{"compound": "BiZnF6", "space_group": "R-3", "method": "PBEsol", "density of states within about 0.2 eV of the Fermi energy [states/eV per atom]": 0.241}
{"compound": "CrMoO6", "space_group": "Amm2", "method": "PBEsol", "direction-averaged hole mass mh (harmonic mean) [m₀]": 1.483}
{"compound": "ScNbO4 (scandium orthoniobate)", "space_group": "P2_1", "method": "MACE-MPA-0 (machine-learned potential)", "remark": "without LO-TO splitting", "highest optical phonon frequency at Γ [1/cm]": 744}
{"compound": "BaCdBiF", "space_group": "P4/nmm", "system": "+2% uniaxial strain along [001], other dimensions held", "method": "PBE", "remark": "without LO-TO splitting", "highest optical phonon frequency at Γ [1/cm]": 193}
{"compound": "Sn2ScKO6", "space_group": "Amm2", "method": "PBEsol", "theoretical band gap [eV]": 1.24}
{"compound": "SrSnO3 (strontium tin oxide)", "space_group": "P3m1", "method": "PBEsol", "formation enthalpy [eV atom⁻¹]": -2.05}
{"compound": "α-germanium(II) sulfide", "system": "+2% biaxial strain in the (100) plane", "method": "LDA", "E_strained − E_unstrained [meV atom⁻¹]": 5.430, "half-trace of the in-plane stress tensor (compression negative) [GPa]": 2.169}
{"compound": "Mo2VC3", "space_group": "P-6m2", "method": "SevenNet-l3i5 (machine-learned potential)", "formation enthalpy [eV atom⁻¹]": -0.23}
{"compound": "rocksalt zirconium(III) nitride", "space_group": "Fm-3m", "method": "r2SCAN", "density of states within about 0.2 eV of the Fermi energy [states/eV per atom]": 0.327, "mean Fermi velocity ⟨vF⟩ [10⁵ m/s]": 10.38, "arithmetic mean of the Voigt and Reuss shear moduli [GPa]": 157.0, "aggregate Young's modulus Y (VRH) [GPa]": 393.2, "C11 [GPa]": 559.4, "C12 [GPa]": 116.7, "measured": "shear modulus = 157 GPa (cubic rocksalt), Young's modulus = 510 GPa (fcc), C11 = 471 GPa (295 K, neutron scattering), C12 = 88 GPa (295 K, neutron scattering)"}
{"compound": "kyanite (Al2SiO5)", "space_group": "P-1", "method": "r2SCAN", "theoretical direct band gap [eV]": 6.752, "measured": "band gap = 9.4 eV (kyanite, 300 K, normal-incidence specular reflectance)"}
{"compound": "GaIn3Se3S", "space_group": "P3m1", "system": "at 4 GPa", "method": "PBEsol+D3", "average volume per atom [Å3/atom]": 24.4}
{"compound": "MoV3O6", "space_group": "R3", "system": "-1.2% uniaxial strain along [0001]", "method": "PET-OMat-S (machine-learned potential)", "remark": "doubtful: it relaxed to a cell whose proportions differ from the given one's by over 8%", "average volume per atom [Å3/atom]": 11.1}